First-principles data

compound	space group	system	method	remark	result	expt.
Co4SnGe	P-6m2	-	LAK	-	calculated energy band gap 0.00 eV	-
Eu2GaAl3	R-3m	-2.25% biaxial strain in the (0001) plane, other dimensions held	PBEsol	-	calculated energy band gap 0.00 eV	-
HgTe$_{2}$Zn	R3m, No. 160	+3% (0001) biaxial strain, out-of-plane dimension fixed	PBEsol	-	average distance from each atom to its closest neighbor 2.725 Å; shortest Hg nearest-neighbour distance 2.834 Å; longest center-to-vertex distance in the Hg coordination polyhedron 2.839 Å	-
In2AlAs2Sb	P3m1	at 3 GPa	LDA	-	minimum optical phonon frequency ω$_{min}$ at the Γ point (imaginary modes negative) 30.49 1/cm	-
GeRh	Pm-3m, No. 221	sheared by +2.25% between the [110] and [001] axes	PET-MAD-S 1.6 (machine-learned potential)	-	E$_{strained}$ − E$_{unstrained}$ 0.550 meV/atom; shear stress 0.621 GPa	-
P$_{4}$Te$_{3}$	R-3m, No. 166	-	r2SCAN+rVV10	-	density 5.352 g/cm3; average distance from each atom to its closest neighbor 2.653 Å; a 3.817 Å; unit-cell parameter c 37.37 Å; mean distance between the P site and its first-shell neighbors 2.669 Å	-
B$_{2}$FeMn	P2$_{1}$/m, No. 11	(001) biaxial strain, ε = -0.5%	MACE-MPA-0 (machine-learned potential)	-	E$_{strained}$ − E$_{unstrained}$ 0.616 meV/atom; mean in-plane stress (negative in compression) -2.540 GPa	-
GeMo$_{2}$Si$_{5}$V	I4mm, No. 107	-	PBEsol	-	average DOS within approximately ±0.2 eV of the Fermi level 0.276 states/eV per atom	-
calcite-type CNiO$_{3}$	-	+1% (0001) biaxial strain, out-of-plane dimension fixed	r2SCAN	-	net magnetization 0.00 μB/atom	-
N$_{2}$SnZn	P-6m2, No. 187	-	PBE+D3(BJ)	-	density 5.962 g/cm3; average distance from each atom to its closest neighbor 1.990 Å; a 3.447 Å; unit-cell parameter c 5.741 Å; ⟨d$_{NN}$⟩ (Sn site, 3-fold coordination) 1.990 Å	-
CsTlBrF2	Imm2	-	HSE06@PBE	-	calculated energy band gap 3.34 eV	-
HgNi$_{2}$Sn	P-3m1, No. 164	-	PBE	-	enthalpy of formation -0.01 eV atom⁻¹	-
RuS$_{2}$SeTi$_{2}$	C2, No. 5	-	PET-OMat-S (machine-learned potential)	-	enthalpy of formation -0.84 eV atom⁻¹	-
Cd$_{3}$Se$_{4}$Zn	P-43m, No. 215	-	PET-MAD-S 1.6 (machine-learned potential)	without LO-TO splitting	ω$_{max}$(Γ) 192 1/cm	-
GaPTa	P-62m, No. 189	+1.5% uniaxial deformation along [0001]	PBEsol	-	average DOS within approximately ±0.2 eV of the Fermi level 0.481 states/eV per atom; E$_{strained}$ − E$_{unstrained}$ 1.156 meV/atom; uniaxial stress (+ tensile, − compressive) 1.766 GPa	-
MgO$_{4}$Zn$_{3}$	P3m1, No. 156	(11-20) biaxial strain, ε = -3.6%	MACE-MPA-0 (machine-learned potential)	-	average volume per atom 12.0 A^3/atom	-
Ga$_{3}$In$_{2}$N$_{5}$	R3m, No. 160	sheared by +3% between the [1-100] and [11-20] axes	PET-MAD-S 1.6 (machine-learned potential)	-	E$_{strained}$ − E$_{unstrained}$ 3.318 meV/atom; shear stress 2.719 GPa	-
Na$_{2}$NbO$_{6}$Ta	Pmm2, No. 25	-	MACE-MPA-0 (machine-learned potential)	-	average volume per atom 12.9 A^3/atom	-
tausonite (O$_{3}$SrTi)	-	-	LDA	-	average volume per atom 11.5 A^3/atom	volume = 11.91 Å³/atom (diffraction)
PbSeTeZn	Fmmm, No. 69	-	PET-OMat-S (machine-learned potential)	-	average volume per atom 29.8 A^3/atom	-
Rb2ZnSeSO6	R-3m	-	HSE06	-	calculated direct gap E$_{g}$,dir 5.682 eV	-
MgZnO2	P-6m2	-1.5% biaxial strain in the (10-10) plane, other dimensions held	PBEsol	-	calculated direct gap E$_{g}$,dir 1.992 eV	MgZnO2 (alloy, P63mc): band gap = 4.5 eV (film)
MgN$_{2}$Si	P3m1, No. 156	-	HSE06	-	calculated energy band gap 2.73 eV	MgN2Si (Pna21): band gap = 5.6 eV (X-ray emission and absorption)
LiMg2Mn3O8	R3m	-3.6% biaxial strain in the (0001) plane, other dimensions held	PBEsol	-	net magnetization 0.57 μB/atom	-